First-principles data

Within PBEsol, Hf2Zr2CN3 in Imm2 (-1% biaxial strain in the (010) plane) is found to have a unit cell dimension a of 4.502 Å, a b lattice parameter of 4.567 Å, a lattice parameter c of 9.033 Å, a density of 10.61 g cm⁻³, a mean nearest-neighbour distance of 2.231 Å and a min. C–1NN distance of 2.208 Å.
β-quartz silica ((0001)-plane biaxial strain: +1.5%) was studied in PBE, where its calculated minimum vertical band gap equals 5.751 eV. Experiment gives unstrained SiO2 (P42/mnm) an optical gap of 8.75 eV (single crystal, 290 K, optical absorption threshold).
Within PET-MAD-S 1.6 (machine-learned potential), tetragonal AsCuIn2S2 in I-4m2 is found to have an atomic volume of 23.5 Å^3/atom.
La2VMoN4 in P-6m2 (+1% biaxial strain in the (0001) plane) was studied in PET-MAD-S 1.6 (machine-learned potential) (remark: doubtful: the cell isn't fully relaxed), where its energy relative to the unstrained structure equals 0.009 meV per atom and its average in-plane stress (tensile positive) equals 2.240 GPa.
Within optB88-vdW, monoclinic Hf2LaO7Sc in C2 is found to have a harmonic mean of the directional hole effective masses of 1.661 mₑ.
wurtzite gallium nitride in P6_3mc was studied in PBE, where its static dielectric constant ε0 equals 10.9. As measured, it has a static permittivity of 9 (300 K).
Within r2SCAN, CaSrSn2O6 in P4/mmm is found to have a calculated Eg of 2.36 eV.
Within PBE, rhombohedral ordered In1.5Al0.5O3 in R3 (+2.4% biaxial strain parallel to (10-10), zero out-of-plane strain) (remark: doubtful) is found to have a harmonic mean of the directional hole effective masses of 1.655 mₑ and an energy relative to the unstrained structure of 13.82 meV per atom.
tetragonal Co6TaW in P4/mmm ((001)-plane biaxial strain: -0.8%) was studied in r2SCAN, where its atomic volume equals 11.4 Å^3/atom.
Within MACE-MPA-0 (machine-learned potential), TiTaNbRu9 in P4mm is found to have an E_form of -0.16 eV/atom.
trigonal ordered Sn0.25Si0.75 in P3m1 was studied in GFN1-xTB (tight binding) (remark: without LO-TO splitting), where its highest Γ-point phonon frequency equals 446 cm^-1.
cubic CaMoO6Sr2 in Fm-3m was studied in PBEsol, where its density equals 4.864 g cm⁻³, its mean nearest-neighbour distance equals 2.137 Å, its unit cell dimension a equals 8.223 Å and its mean Sr-site bond distance (CN = 12) equals 2.911 Å.
NaCaSb in P4/nmm was studied in PBEsol, where its c44 equals 0.10 GPa.
trigonal HfN3RuTi in P3m1 was studied in r2SCAN, where its density of states within about 0.2 eV of the Fermi energy equals 0.430 states/eV per atom.
Within PBE, triclinic Na4O5Te in P-1 ((100)-plane biaxial strain: -2.4%) (remark: doubtful) is found to have a harmonic mean of the directional hole effective masses of 6.914 mₑ.
monoclinic AgCo4 in C2 was studied in PET-OMat-S (machine-learned potential), where its E_form equals 0.25 eV/atom.
trigonal CdS3SeZn3 in P3m1 ((0001)-plane biaxial strain: +1.5%) was studied in PBEsol, where its calculated Eg equals 1.30 eV.
Within r2SCAN, a two-dimensional (2D) nanosheet of indium monoselenide (InSe) (+2% equibiaxial in-plane strain) is found to have an energy relative to the unstrained structure of 4.763 meV per atom and an average in-plane stress (tensile positive) of 0.673 N/m.
rhombohedral Li2NbO6Ta in R3 was studied in HSE06@PBE, where its calculated Eg equals 6.00 eV.
Within rev-vdW-DF2, a two-dimensional (2D) nanosheet of molybdenum ditelluride (MoTe2) is found to have an effective mass of electrons of 0.58 mₑ.
Within PBE, FeSi-type ruthenium monosilicide in P2_13 (uniaxial [111] strain of +1.5%) is found to have an energy relative to the unstrained structure of 3.020 meV per atom and a tension-positive uniaxial stress of 4.851 GPa.
hexagonal As4Sn3 in P6_3/m was studied in PBE, where its density equals 4.620 g cm⁻³, its mean nearest-neighbour distance equals 2.677 Å, its unit cell dimension a equals 11.21 Å, its lattice parameter c equals 4.330 Å and its mean As-site bond distance (CN = 3) equals 2.690 Å.
cubic FeMo in Pm-3m was studied in PBE, where its calculated Eg equals 0.00 eV.
Within Vashishta (force field), WZ indium phosphide is found to have a VRH shear modulus G of 31.86 GPa, a VRH Young's modulus of 82.63 GPa and a total energy per atom referenced to the zinc-blende (B3) structure of 3.97 meV per atom. In the lab, InP (F-43m) shows a shear modulus of 34 GPa and a Young's modulus of 89 GPa.